DFT results

HgI2, sheet, on the lattice of CdI2; r2SCAN meta-GGA; calculated smallest direct gap 1.941 eV
PbZnO2 (P4mm, No. 99); HSE06@PBE; calculated smallest direct gap 3.062 eV
SnHfO4 (Cmmm, No. 65), uniaxial ε_[001] = +2.4%, ε⊥ = 0; HSE06@PBE; calculated smallest direct gap 3.909 eV
AlGa2Sb3 (P3m1, No. 156); r2SCAN meta-GGA; calculated smallest direct gap 0.673 eV
corundum-type In2O3 (R-3c), +2% biaxial strain in the (0001) plane; DFT (PBEsol); calculated smallest direct gap 1.068 eV [experiment: unstrained In2O3 (Ia-3): optical gap = 3.7 eV (roughly, the onset of strong absorption, above a weak onset, at an unstated temperature)]
cubic AlN (F-43m, No. 216); PBE0@PBE; calculated smallest direct gap 6.143 eV [experiment: AlN (F-43m): smallest direct gap = 5.93 eV (film, spectroscopic ellipsometry)]
Zn2HgMgO4 (P3m1, No. 156), [0001], [1-100] shear strain component = +6.75%; r2SCAN meta-GGA; calculated smallest direct gap 0.307 eV
InGaS2, sheet; PBE0@PBE; calculated smallest direct gap 3.633 eV
rutile-type ZrO2 (P4_2/mnm, No. 136); DFT-LDA; calculated smallest direct gap 3.489 eV [experiment: ZrO2 (monoclinic, P21/c): smallest direct gap = 5.3 eV (electron energy loss spectroscopy)]
ordered GeS0.25Se0.75 (Pm, No. 6), ε_biax = +1% in the (001) plane, all other strains zero; rev-vdW-DF2; calculated smallest direct gap 1.034 eV
2H-WSSe, +1% biaxial strain parallel to (0001); HSE06@PBE; calculated smallest direct gap 2.084 eV [experiment: WSSe (alloy, P63/mmc): optical gap = 1.77 eV (1 layer, micro-photoluminescence peak)]
MoAl2O6 (P4_2/mnm, No. 136); HSE06 hybrid DFT; calculated smallest direct gap 2.180 eV
ZrLaNO2 (I2_12_12_1, No. 24); HSE06 hybrid DFT; calculated smallest direct gap 3.689 eV [experiment: ZrLaNO2 (Pnma): band gap = 2.8 eV]
La2Li2Si3O10 (I4/mmm, No. 139); PBE0; calculated smallest direct gap 6.019 eV
TiZrPb2O6 (P4mm, No. 99), -3% [001] uniaxial strain; GLLB-SC; calculated smallest direct gap 4.606 eV
BiSbTe3, sheet; HSE06@PBE; calculated smallest direct gap 1.450 eV
ordered AlP0.4As0.6 (Imm2, No. 44), using the Ga5P2As3 cell parameters; HSEsol; calculated smallest direct gap 2.044 eV
PtSnSe4 (C2/m, No. 12), -2.4% biaxial strain parallel to (100); PBE+D3(BJ) (remark: doubtful: the gap is so narrow that the bands may be crossed or inverted); calculated smallest direct gap 0.909 eV
ordered Ge0.5Si0.5O2 (Cmmm, No. 65), +2.4% [001] uniaxial strain; HSE06@PBE; calculated smallest direct gap 4.773 eV
TiSrO3 (R3m, No. 160); HSEsol; calculated smallest direct gap 3.761 eV [experiment: TiSrO3 (cubic perovskite, Pm-3m): smallest direct gap = 3.75 eV]
Mo2WS6, two-dimensional crystal, isotropic in-plane strain of +3.6%; RPBE+SOC; calculated smallest direct gap 0.855 eV
Ni3Pd3Rb4S8 (C2, No. 5), ε_biax = +2% in the (001) plane, all other strains zero; HSE06 hybrid DFT; calculated smallest direct gap 2.458 eV
ordered ZnS0.6Te0.4 (R3m, No. 160), -1% [11-20] uniaxial strain; DFT-LDA (remark: doubtful: the gap is so narrow that the bands may be crossed or inverted); calculated smallest direct gap 0.053 eV
AlBN2 (P3m1, No. 156), -1% biaxial strain parallel to (0001); DFT-LDA; calculated smallest direct gap 5.210 eV
PtP2 (C2/c, No. 15), using the NiP2 cell parameters; DFT (PBEsol) (remark: doubtful: the gap is so narrow that the bands may be crossed or inverted); calculated smallest direct gap 0.040 eV
Zr2TiHfO8 (I-42m, No. 121), -0.75% [001] uniaxial strain; r2SCAN meta-GGA; calculated smallest direct gap 3.986 eV
NbTaAg2O6 (C2, No. 5); DFT (PBEsol); calculated smallest direct gap 1.497 eV
In2Au2O3S3 (C2), +2% biaxial strain in the (100) plane; r2SCAN meta-GGA; calculated smallest direct gap 1.059 eV
ordered WS0.5Se1.5 (P-3m1, No. 164); PBE+D3(BJ); calculated smallest direct gap 0.956 eV
HfCdMgGeO6 (R3, No. 146); DFT (PBE); calculated smallest direct gap 3.090 eV
TiCuLi2NaSe4 (P-42m, No. 111), ε_biax = -3% in the (001) plane, all other strains zero; HSE06 hybrid DFT; calculated smallest direct gap 2.974 eV
BiInK2I6 (Fm-3m, No. 225); AM05; calculated smallest direct gap 0.334 eV